KGdO2 (potassium gadolinium oxide) in R-3m, (11-20) surface, 3.5 Å film by DFT (PBEsol) => maximum spin magnetic moment on a single atom 6.763 μB
zinc-blende aluminum monophosphide(110) surface, 11.6 Å film by DFT (PBE) => ionisation energy 5.73 eV
ZnAl in R-3m, Pb substituting for Al, 1 in 16 by DFT (PBE) => substitution energy 1.18 eV
ordered Hf0.5Zr1.5Ga in Fmm2 by DFT (PBEsol) => E_form -0.49 eV per atom
niobium hemicarbide (Nb2C) in P-3m1, (11-20) surface, 7.8 Å film by DFT (PBEsol) => average DOS within approximately ±0.2 eV of the Fermi level 0.637 states/eV per atom
YSc intermetallic in P-6m2 by DFT (PBE) => average DOS within approximately ±0.2 eV of the Fermi level 1.955 states/eV per atom, Fermi velocity averaged over the Fermi surface 2.363 10⁵ m/s
Mo3B2 (molybdenum boride) in P4/mbm, boron-site carbon, 1 in 12 by r2SCAN+SOC (remark: doubtful: it includes the strain energy of another functional's geometry) => substitution energy 1.99 eV
NbReSi4 (niobium rhenium silicide) in C2/m, (100) surface, 7.9 Å film by DFT (PBE) => average nearest-neighbour interatomic distance 2.537 angstrom, film thickness t from the outermost nuclear positions 6.715 angstrom, minimum distance between any two atoms 2.486 angstrom
L12 NbIr3(111) surface, 9.1 Å film by DFT (PBE) => average nearest-neighbour interatomic distance 2.665 angstrom, film thickness t from the outermost nuclear positions 6.680 angstrom, minimum distance between any two atoms 2.628 angstrom
MnNbAs2 in P-3m1, (10-10) surface, 9.3 Å film by DFT (PBE) => total magnetic moment per atom 0.86 μ_B/atom
Al3InSb2As2 in Cmm2 by PBE+D3 => average electron effective mass 0.08 m₀
C3 Ge1 Si16 in P1 by SevenNet-l3i5 (machine-learned potential) => vL (polycrystal) 7.661 km/s, transverse wave speed cT in a polycrystalline solid 4.038 km/s, Debye temperature from elastic constants 521.4 K
β-AlGaO3 in C2/m by HSE06@PBE => calculated band gap 4.76 eV [expt.: AlGaO3 (alloy, R-3c): band gap = 6.45 eV (film, XPS energy-loss onset)]
S1 Se1 Si1 in P1 by DFT (PBEsol) => lattice parameter a 5.912 angstrom, cell parameter along the b axis 6.009 angstrom, c lattice constant 8.012 angstrom, mass per unit volume 3.262 g/cc, average nearest-neighbour interatomic distance 2.193 angstrom, mean bond length at the Si site for 4-fold coordination 2.217 angstrom [expt.: S1 Se1 Si1 (phase not stated): density = 2.63 g/cm³ (orthorhombic, shock-synthesised)]
magnesium metagermanate (MgGeO3) in C2/m, (001) surface, 11.9 Å film by DFT (PBE) => ionisation energy 7.13 eV
BaPbSn2O6 in I-42m by DFT (PBE) => calculated minimum direct band gap 1.361 eV
ordered Hf0.5Ti0.5O2(110) surface in I4_1md, 9.4 Å film by optB88-vdW => ionisation energy 7.89 eV
η-AuSn4(001) surface in Ccce, 6.7 Å film by DFT (PBEsol) (remark: doubtful) => average DOS within approximately ±0.2 eV of the Fermi level 0.539 states/eV per atom
Cd1 Hg1 S1 Te1(11-20) surface in R3m, 8.7 Å film by DFT (PBEsol) => average nearest-neighbour interatomic distance 2.555 angstrom, film thickness t from the outermost nuclear positions 7.478 angstrom, minimum distance between any two atoms 2.464 angstrom
PtSn4 intermetallic in Ccce, platinum-site palladium, 16.7% Pd by DFT (PBEsol) => average DOS within approximately ±0.4 eV of the Fermi level 0.395 states/eV per atom
As2 In4 N1 P1 in R3m by PET-OMat-S (machine-learned potential) => E_form -0.02 eV per atom
CuAl3 in C2/m, neutral Cu vacancy, 48-atom cell by vdW-DF-cx => average DOS within approximately ±0.4 eV of the Fermi level 0.344 states/eV per atom
ordered In0.5Ga0.5P in P3m1 by MACE-MPA-0 (machine-learned potential) => mean atomic volume 23.8 Å3/atom
HfTi2N3 in I4/mmm, (110) surface, 4.3 Å film by MACE-MPA-0 (machine-learned potential) => E_surf 1.40 J m⁻²